First-principles data

| crystal | symmetry | system | functional | remark | result | observed |
|---|---|---|---|---|---|---|
| Si2CGe | R3m, rhombohedral | +0.5% equibiaxial strain in (0001) | LDA | - | near-Fermi-level density of states (DOS, window half-width ≈ 0.2 eV) 0.188 states/eV per atom | - |
| PbZrO3 | Amm2, orthorhombic | - | LDA | - | calculated minimum direct energy gap 2.741 eV | - |
| Cd5Hg3Te8 | Pm, monoclinic | - | LDA | - | smallest first-neighbour distance of mercury 2.786 angstrom; longest center-to-vertex distance in the Hg coordination polyhedron 2.800 angstrom | - |
| GeS | R3m | - | PBEsol0 | doubtful: the step to a band edge, which was taken from another method's bands, may not hold here | calculated minimum direct energy gap 0.786 eV | GeS (Pnma): smallest direct gap = 1.6 eV (single crystal, room-temperature absorption) |
| Ga4P3Sb | Amm2, orthorhombic | +1.5% uniaxial deformation along [100] | PBEsol | - | atomic volume 22.6 Å³/atom | - |
| MnFe4Co3 | Cmm2, orthorhombic | +0.75% equibiaxial strain in (001) | MACE-MPA-0 (machine-learned potential) | - | strain energy 1.295 meV atom⁻¹; average in-plane normal stress (+ tensile, − compressive) 2.357 GPa | - |
| TiRuIrAl | P4mm, tetragonal | - | optB88-vdW | - | atomic volume 14.2 Å³/atom | - |
| TiNbCoAl3 | Amm2 | - | PBE | - | atomic volume 15.1 Å³/atom | - |
| Sr2BiNbO6 | I4/m, tetragonal | - | revTPSS | - | me* 0.60 m0 | - |
| NaSbS3 | R3c, rhombohedral | - | PET-OMAD-S (machine-learned potential) | - | atomic volume 22.5 Å³/atom | - |
| CdZn3S3Se | R3m, rhombohedral | - | PBEsol | - | bulk modulus B0 70 GPa | - |
| CaPbZr2S6 | Pmm2, orthorhombic | - | PBEsol | doubtful | mh* (harmonic average over directions) 0.750 m0 | - |